First-principles data

When CuAl (C2/m) is measured, the density is 5.31 g/cm³ (η). At the DFT-PBE level, η2-CuAl shows a unit-cell edge length a of 12.10 Å, a lattice parameter b of 4.098 Å, a lattice parameter c of 6.923 Å, a crystallographic density Dx of 5.329 g/cm³, a ⟨dNN⟩ of 2.472 Å and a β angle of the conventional unit cell of 124.7 °. At the DFT-r2SCAN level, a neutral Cu monovacancy in CuSrSb in No. 194 (calculated in a cell of 24 atoms) shows a density of states N(E) averaged over approximately EF ± 0.4 eV of 0.133 states/eV per atom. As measured, Sn3SSe5 (alloy, P-3m1) has an optical gap of 1.41 eV (300 K, piezoreflectance). At the HSE06@PBE level, Sn3SSe5 in No. 146 shows a calculated minimum direct band gap of 1.401 eV. At the DFT-PBEsol level, the (11-20) surface of NiAs-type ZrTe in P63/mmc (7.4 Å film) shows a ⟨dNN⟩ of 2.806 Å, a slab thickness between the outermost nuclei of 6.065 Å and a minimum interatomic distance of 2.732 Å. At the LDA+U level, nickel metaphosphate in No. 162 (remark: not the ground state) shows a magnetic moment of 0.22 μB per atom. According to DFT-PBEsol, ordered Cd0.5Hg0.5Se0.5Te0.5(11-20) surface in No. 156 (film thickness 6.7 Å) has an electron affinity χ of 4.24 eV. At the DFT-PBE level, Ge2Si5C(100) surface in No. 82 (film thickness 7.9 Å) shows a surface energy of 1.34 J m-2. At the WC level, the (11-20) surface of NiTeSe in P3m1 (5.6 Å film) (remark: doubtful: it includes the strain energy of another functional's geometry) shows a surface energy of 0.73 J m-2. At the LAK level, AlGaIn2O6 in R3 (remark: doubtful: it includes the strain energy of another functional's geometry) shows a formation energy of -2.32 eV/atom. According to LDA (VWN), an atomically thin sheet of ordered MoS1.5Se0.5 in No. 11 (N = 2 layers) has a calculated minimum direct band gap of 1.581 eV. According to DFT-r2SCAN, ordered In0.5Al0.5P0.5As0.5 in No. 25 has a K0 of 73 GPa. At the DFT-r2SCAN level, Sn incorporated on the As sublattice in Mg3AsSb in No. 6 (1 out of 6) (remark: doubtful: the moment doesn't fit the electron count, so bands are partly filled on this k-mesh) shows a net spin magnetisation per cell of 0.778 μ_B and a largest atomic spin magnetic moment of 0.288 μ_B.